CaCuP (P63/mmc): calculated and measured properties

Lattice constant c: calculated: r²SCAN 7.901 Å; GGA-PBEsol 7.796 Å; LDA 7.69 Å; GGA-PBE 7.933 Å | expt.: 7.811 Å (powder XRD)
Lattice constant a: calculated: GGA-PBEsol 3.979 Å; r²SCAN 4.013 Å; LDA 3.948 Å; GGA-PBE 4.042 Å | expt.: 4.06 Å (powder XRD); 4.056 Å (powder XRD)